V5Si (Cmmm), at 5 GPa / r2SCAN meta-GGA / lattice constant a: 4.039 Å / lattice constant b: 12.21 Å / lattice constant c: 3.102 Å / density: 6.139 g/cm³ / mean distance to the nearest neighbour: 2.518 Å / mean distance from the V site to its 12 nearest neighbours: 2.661 Å
AgC2N3 (Pnma), +2.4% biaxial strain in the (100) plane / r2SCAN meta-GGA / lattice constant a: 15.88 Å / lattice constant b: 3.587 Å / lattice constant c: 6.348 Å / density: 3.195 g/cm³ / mean distance to the nearest neighbour: 1.338 Å / shortest distance from N to its first shell of neighbours: 1.170 Å; vs experimental value: AgC2N3 (Pnma): a = 16.133, b = 3.612, c = 5.983 Å (diffraction, on the paper's own axes)
Ag2Ni4Mg5Li7 (Cm, No. 8), (001) biaxial strain, ε = -0.5% / r2SCAN meta-GGA / lattice constant a: 17.76 Å / lattice constant b: 4.388 Å / lattice constant c: 7.521 Å / density: 3.830 g/cm³ / mean distance to the nearest neighbour: 2.603 Å / shortest distance from Ni to its first shell of neighbours: 2.566 Å
CaZn2O3 (P3m1), at 6 GPa / DFT (PBEsol) / lattice constant a: 3.305 Å / lattice constant c: 8.163 Å / density: 4.706 g/cm³ / mean distance to the nearest neighbour: 1.973 Å / shortest distance from Zn to its first shell of neighbours: 1.925 Å / longest distance from Zn to its first shell of neighbours: 2.000 Å
C22H14N2 (P21/c, No. 14), pressurized to 1 GPa / r2SCAN+D3(BJ) / lattice constant a: 9.185 Å / lattice constant c: 14.89 Å / density: 1.565 g/cm³ / mean distance to the nearest neighbour: 1.156 Å / shortest distance from C to its first shell of neighbours: 1.077 Å / longest distance from C to its first shell of neighbours: 1.444 Å
In3AgNiRh (Amm2, No. 38), (001) biaxial strain, ε = -1% / r2SCAN meta-GGA / lattice constant a: 3.164 Å / lattice constant b: 4.565 Å / lattice constant c: 14.06 Å / density: 10.04 g/cm³ / mean distance to the nearest neighbour: 2.735 Å / shortest distance from Ni to its first shell of neighbours: 2.666 Å
Pb2IrCa (Cmcm, No. 63), (001) biaxial strain, ε = +2% / r2SCAN meta-GGA / lattice constant a: 4.471 Å / lattice constant b: 11.28 Å / lattice constant c: 7.794 Å / density: 10.93 g/cm³ / mean distance to the nearest neighbour: 2.913 Å / shortest distance from Ir to its first shell of neighbours: 2.839 Å
AlNb12Si5C6 (P-62m, No. 189) / r2SCAN meta-GGA / lattice constant a: 5.545 Å / lattice constant c: 12.61 Å / density: 6.696 g/cm³ / mean distance to the nearest neighbour: 2.311 Å
MnOsSi2 (P21), at 6 GPa / DFT (PBEsol) / lattice constant a: 4.566 Å / lattice constant b: 4.599 Å / lattice constant c: 4.564 Å / density: 10.44 g/cm³ / mean distance to the nearest neighbour: 2.308 Å / shortest distance from Os to its first shell of neighbours: 2.360 Å
Sn3Ge2SiN8 (R3m, No. 160), +0.5% uniaxial deformation along [1-100] / HSE06 hybrid DFT / lattice constant a: 6.055 Å / lattice constant c: 14.75 Å / density: 6.845 g/cm³ / mean distance to the nearest neighbour: 1.925 Å / shortest distance from Si to its first shell of neighbours: 1.781 Å / longest distance from Si to its first shell of neighbours: 1.852 Å
Ga4PAs3 (Amm2, No. 38) / r2SCAN meta-GGA / lattice constant a: 3.967 Å / lattice constant b: 7.937 Å / lattice constant c: 11.22 Å / density: 5.025 g/cm³ / mean distance to the nearest neighbour: 2.409 Å
C7H5Br2NO2 (P-1, No. 2) / HSE06+D3 / lattice constant a: 4.451 Å / lattice constant b: 8.663 Å / lattice constant c: 11.84 Å / density: 2.284 g/cm³ / mean distance to the nearest neighbour: 1.235 Å / shortest distance from N to its first shell of neighbours: 1.278 Å; vs experimental value: a = 4.259, b = 8.674, c = 12.083 Å (single crystal, 293 K, single-crystal X-ray diffraction, on the paper's own axes)
NiSi (Pmmn, No. 59) / r2SCAN meta-GGA / lattice constant a: 2.936 Å / lattice constant b: 3.298 Å / lattice constant c: 4.669 Å / density: 6.374 g/cm³ / mean distance to the nearest neighbour: 2.334 Å; vs experimental value: a = 3.027 Å (powder XRD, on the paper's own axes); NiSi (Pnma): density = 5.927 g/cm³ (X-ray)
MnMoWV (P42/mmc, No. 131) / DFT (PBEsol) / lattice constant a: 4.254 Å / lattice constant c: 6.026 Å / density: 11.74 g/cm³ / mean distance to the nearest neighbour: 2.607 Å
Sr2Ca2AsBiO (I4mm, No. 107), (110) biaxial strain, ε = -1.5% / r2SCAN meta-GGA / lattice constant a: 4.703 Å / lattice constant c: 16.60 Å / density: 5.025 g/cm³ / mean distance to the nearest neighbour: 2.735 Å / shortest distance from Sr to its first shell of neighbours: 2.555 Å / longest distance from Sr to its first shell of neighbours: 3.430 Å
HoTlSe2 (R-3m) / DFT (PBEsol) / lattice constant a: 4.120 Å / lattice constant c: 22.46 Å / density: 7.956 g/cm³ / mean distance to the nearest neighbour: 2.940 Å; vs experimental value: a = 4.17, c = 23.16 Å (α-NaFeO2 type); HoTlSe2 (monoclinic): density = 7.4 g/cm³ (X-ray)